Formula, Space group, Case, expt., Functional, Remark, Result
HfSnSSe3, P3m1, under biaxial strain of +1.5% in the (0001) plane, -, PET-OMAD-S+D3(BJ) (machine-learned potential), -, volume 23.2 Å³ per atom
ordered In0.5Ga0.5N, P-4m2, -, "In0.5Ga0.5N (alloy, wurtzite, P63mc): band gap = 1.75 eV (film, 295 K, optical absorption)", HSE06, -, computed smallest direct gap 1.235 eV
CuAlO2, P4mm, -, CuAlO2 (R-3m): volume = 10.04 Å³/atom (diffraction), MACE-MPA-0 (machine-learned potential), -, volume 11.6 Å³ per atom
PdNi3Ge2Si2, Pm, -, -, PET-OMat-S (machine-learned potential), -, bulk modulus 142 GPa
CrVO3, R-3, -, -, MACE-MPA-0 (machine-learned potential), -, bulk modulus 212 GPa
TaCr2CN2, Amm2, -, -, PBEsol, doubtful: it includes the strain energy of another functional's geometry, energy of formation -0.83 eV per atom
SrBiCuSe3, Cmcm, -, -, PBEsol, -, hole mass (harmonic mean over directions) 1.274 m_e
Cs2AgTaS4, Fddd, -, -, HSE06@PBE, -, computed smallest direct gap 3.784 eV
NbMoO5, Amm2, under biaxial strain of -2.25% in the (001) plane, -, PBEsol, -, "density of states within about 0.2 eV of the Fermi level 0.294 states/eV per atom; spin polarisation near the Fermi level -5.60 %; energy relative to the unstrained cell 18.17 meV/atom; mean in-plane stress, positive in tension -10.19 GPa"
CsCl-type rubidium bromide, Pm-3m, -, "RbBr (Fm-3m): highest zone-centre phonon = 88 cm⁻¹ (film, far-infrared transmission)", optB88-vdW, without LO-TO splitting, top optical phonon 83 cm⁻¹
K2SrH2Br2, P4/mmm, -, -, r2SCAN+D3(BJ), -, lattice constant a 4.674 Å; density 2.446 g/cm³; mean distance to the nearest neighbour 2.822 Å; shortest distance from Sr to its first shell of neighbours 2.337 Å; longest distance from Sr to its first shell of neighbours 2.337 Å
Na2MnNiO4, I-4m2, "(100) in-plane biaxial strain of -2.4%, no out-of-plane cell relaxation", -, PBE, -, density of states within about 0.2 eV of the Fermi level 0.247 states/eV per atom; spin polarisation near the Fermi level 24.29 %; largest spin moment on one atom 3.311 μB
L12 Pt3Ni, Pm-3m, -, -, LDA, -, volume 13.8 Å³ per atom
ordered GaP0.75As0.25, Pm, -, -, GFN1-xTB (tight binding), -, shear modulus (Hill average) 35.62 GPa; Young's modulus (Hill average) 90.64 GPa; Poisson's ratio (Hill average) 0.272; Vickers hardness (empirical estimate) 5.379 GPa; longitudinal speed of sound in a polycrystal 5.296 km/s; transverse speed of sound in a polycrystal 2.963 km/s
Li3Co4O4F3, I4/mmm, under biaxial strain of -2% in the (001) plane, -, PBE, -, lattice constant a 2.901 Å; lattice constant c 30.41 Å; density 4.898 g/cm³; mean distance to the nearest neighbour 2.043 Å; shortest distance from Co to its first shell of neighbours 2.052 Å; longest distance from Co to its first shell of neighbours 2.297 Å
TaSiC2, P63mc, -, -, MACE-MPA-0 (machine-learned potential), -, shear modulus (Hill average) 55.70 GPa; Young's modulus (Hill average) 150.0 GPa; elastic constant C11 267.4 GPa; elastic constant C12 115.4 GPa; elastic constant C13 117.6 GPa; elastic constant C33 234.7 GPa
Mg3Cd, P63/mmc, -, formation enthalpy = -22.6 kJ/mol for Mg3Cd (298 K), revPBE, doubtful: it includes the strain energy of another functional's geometry, energy of formation -0.08 eV per atom
ordered W0.5Mo0.5SSe, P-6m2, -, -, PBE+D3(BJ), -, volume 18.5 Å³ per atom
Pb2LaNbO6, Pmm2, "-3% [001] uniaxial strain, lateral dimensions fixed", -, MACE-MPA-0 (machine-learned potential), -, "energy relative to the unstrained cell 2.242 meV/atom; uniaxial stress, positive in tension -1.349 GPa"
HfZr2SiO8, Pmmm, -, -, SevenNet-l3i5 (machine-learned potential), -, bulk modulus 229 GPa
WSeTe, -, sheet, -, PBE0@PBE, doubtful, ionization potential 5.87 eV
La2YLuO6, P3m1, under biaxial strain of -2.25% in the (0001) plane, -, B3LYP, -, computed band gap 6.08 eV
MoMn3O8, P2/m, -, -, PBE, -, net moment 0.28 μB per atom
Pb2TiSnO6, Pmm2, -, -, PBEsol, -, lattice constant a 3.998 Å; lattice constant b 7.935 Å; lattice constant c 4.146 Å; density 8.548 g/cm³; mean distance to the nearest neighbour 2.048 Å; shortest distance from O to its first shell of neighbours 1.775 Å
GeSe, -, sheet, -, PBEsol, -, mean distance to the nearest neighbour 2.504 Å; height between the outermost atoms 2.648 Å; lattice constant a 3.945 Å; lattice constant b 4.049 Å; mean distance from the Ge site to its 5 nearest neighbours 2.769 Å
In3AlN3As, Pm, -, -, PBEsol, -, density of states within about 0.2 eV of the Fermi level 0.161 states/eV per atom
antifluorite disodium selenide, Fm-3m, -, "density = 2.625 g/cm³ (283 K), a = 6.823 Å (antifluorite)", r²SCAN, -, density 2.666 g/cm³; mean distance to the nearest neighbour 2.935 Å; lattice constant a 6.778 Å; mean distance from the Na site to its 4 nearest neighbours 2.935 Å
HfTi5N6, C2/m, +0.8% biaxial strain in the (010) plane, -, LDA, -, longest distance from Hf to its first shell of neighbours 2.174 Å; strain normal to the (010) plane -0.482 %
YP2, P6/mmm, -, -, LDA+SOC, -, computed band gap 0.00 eV
Mg2SnPCl3, P4/mmm, -, -, PET-MAD-S 1.6 (machine-learned potential), -, shear modulus (Hill average) 27.13 GPa; Young's modulus (Hill average) 69.06 GPa; elastic constant C11 110.8 GPa; elastic constant C12 27.70 GPa; elastic constant C13 22.03 GPa; elastic constant C33 92.65 GPa
Ca3ZnF8, Cmmm, under biaxial strain of -3.6% in the (100) plane, -, HSE06, doubtful: it includes the strain energy of another functional's geometry, energy relative to the unstrained cell 34.20 meV/atom
ordered Ge0.2Si0.8C, I-4, uniaxial [110] strain of -1%, -, PBEsol, -, "hole mass (harmonic mean over directions) 0.490 m_e; energy relative to the unstrained cell 1.439 meV/atom; uniaxial stress, positive in tension -3.789 GPa"